Simulation summary

GFN1-xTB (tight binding) predicts that TiSi4C5 (I-4) (+2.4% biaxial strain in the (001) plane) has a volume per atom of 11.6 Å³/atom.
DFT (PBEsol) predicts that CsSnCl3 (I4/mcm) has a volume per atom of 33.1 Å³/atom. In experiments on CsSnCl3 (Pm-3m), the volume is 33.35 Å³/atom (diffraction).